DFT results

Crystal  Functional  Atomic volume [Å³/atom]  experimental value
high-pressure hexagonal Li₂CO₃  r2SCAN  8.0  Li2CO3 (C2/c): volume = 9.88 Å³/atom (diffraction)